Computed values

[r²SCAN] CsCu2I3 [Cmcm]: calculated minimum direct band gap = 2.36 eV
[r2SCAN+U] BeCoSiO4 [I-4, no. 82]: calculated minimum direct band gap = 3.93 eV
[r2SCAN+rVV10] Na2TcO3 [C2/m, no. 12], spin-unpolarized: calculated minimum direct band gap = 0.33 eV
[GGA-PBE] NaTaH6 [P-6m2, no. 187]: calculated minimum direct band gap = 3.05 eV
[HSEsol] Cs2NaP7 [P1, no. 1]: calculated minimum direct band gap = 2.85 eV, calculated density = 2.61 g/cm^3, energy relative to competing phases = 71 meV atom⁻¹
[HSE06] Na3FeAgH6 [R-3m, no. 166]: calculated minimum direct band gap = 3.39 eV
[HSE06] monoclinic copper germanium sulfide: calculated minimum direct band gap = 0.95 eV; vs observed: band gap 1.59 eV (exciton photoluminescence)
[HSE06] KAsTe2 [C2/c, no. 15]: calculated minimum direct band gap = 1.80 eV